Calculated properties

1. Li3La4Bi8(104) surface (P-4m2): r2SCAN+rVV10 surface energy γ 0.79 J/m2
2. Ta3Hg2N (P4132): r²SCAN bulk modulus B 217 GPa
3. Ti4CuN2 (Cmcm): r2SCAN+rVV10 atomic volume 11.9 Å³ per atom
4. Ta2CrB2 (P4/mbm): r²SCAN magnetic moment per atom 0.00 μ_B/atom
5. Sc3Hf2Sb3(11-22) surface (P63/mcm): r²SCAN surface energy γ 1.27 J/m2
6. Ca3Ni2Sn7 (Cmmm): r²SCAN atomic volume 24.1 Å³ per atom
7. ScInTe3 (Cmc21): r2SCAN+rVV10 bulk modulus B 27 GPa
8. BaPbOTe (Pnma): r2SCAN+rVV10 atomic volume 28.8 Å³ per atom
9. Sc3P2Se (P-3m1): r²SCAN D_calc 3.95 g/cc, energy relative to the most stable decomposition products 9 meV/atom, cohesive energy 5.38 eV atom⁻¹, total DOS at the Fermi energy 0.24 per eV per atom
10. TiNbN2 (P63/mmc), neutral N vacancy defect, N-rich: r²SCAN formation enthalpy 2.53 eV
11. Cu16InAl15Se24S8 (P1): B3LYP theoretical energy gap 2.48 eV
12. SnGe2Si (I-42d), (116) surface: r²SCAN surface energy γ 1.01 J/m2
13. PrGd7Ga8O24 (Cm): r²SCAN (remark: 4f moments left out; the magnetic order is undecided) maximum atomic magnetic moment μ_max 6.87 Bohr magnetons, net magnetization 0.18 T, energy gain of the FM state over the most stable alternative spin configuration -1 meV per magnetic atom
14. Ca8La8Co7PdNb8O48 (P1): HSE ΔHf -2.83 eV atom⁻¹
15. Zr4SiC2(130) surface (Cmcm): r²SCAN (remark: on (130), N next to Zr, H to Si and Zr) final-state energy for NH3 dissociation onto adjacent sites (r2SCAN) -1.61 eV
16. SrSeO4 (P21/c): r²SCAN D_calc 4.37 g/cc, energy relative to the most stable decomposition products -137 meV/atom, cohesive energy 4.45 eV atom⁻¹ [measured: density = 4.23 g/cm³ (monoclinic)]
17. PdSi64 (P-43m), interstitial Zn: the study of a defect (r2SCAN, against HSE06's band edges) defect formation energy E_f (EF at midgap, most favorable chemical potentials) 2.50 eV, interstitial formation energy at mid-gap (elemental reference) 2.33 eV
18. Tm3PtAg2 (P-3m1): r2SCAN+rVV10 modulus of elasticity in shear 39 GPa, E 104 GPa
19. CsNbN2 (Fd-3m): r2SCAN+rVV10 ΔHf -1.04 eV atom⁻¹
20. GdRu2Si (Cmcm): r²SCAN atomic volume 18.0 Å³ per atom
21. LiAg3Ga20S32 (I-42m): HSE atomic volume 22.0 Å³ per atom
22. La3AlO6 (Cmc21): HSE theoretical energy gap 5.81 eV
23. Ba3Nb2O8 (R-3), non-spin-polarized: r²SCAN atomic volume 17.5 Å³ per atom [measured: Ba3Nb2O8 (R-3m): volume = 17.29 Å³/atom (diffraction)]
24. Y3Pd (Pnma), (010) surface: RPBE H adsorption energy (RPBE) -0.994 eV, energy of adsorption of CO (GGA-RPBE) -2.45 eV, RPBE adsorption energy difference ΔE_H − ΔE_CO 1.45 eV
25. alpha-tetraphosphorus pentasulfide: r²SCAN D_calc 2.01 g/cc, energy relative to the most stable decomposition products 8 meV/atom, cohesive energy 3.35 eV atom⁻¹ [measured: density = 2.17 g/cm³ (298 K)]
26. TlBa7(O2)8 (Fmm2): PBE0 theoretical energy gap 1.85 eV
27. Ti2Ga3Al(131) surface (Cmmm): r²SCAN Ead of F using r²SCAN -1.733 eV
28. Ag32Sn7TcSe32 (Cm): r2SCAN+rVV10 (remark: the magnetic order is undecided) maximum atomic magnetic moment μ_max 1.75 Bohr magnetons, net magnetization 0.00 T, energy gain of the FM state over the most stable alternative spin configuration -1 meV per magnetic atom
29. zinc diarsenide (P21/c): r²SCAN modulus of elasticity in shear 35 GPa, E 87 GPa
30. orthorhombic lithium iron(II) chloride (Imma): r2SCAN+U+rVV10 atomic volume 19.6 Å³ per atom
31. HgZnSiS4 (I-4): HSE theoretical energy gap 2.86 eV
32. realgar (tetraarsenic tetrasulfide) (P21/c), (30-2) surface plane: r2SCAN+rVV10 surface energy γ 0.18 J/m2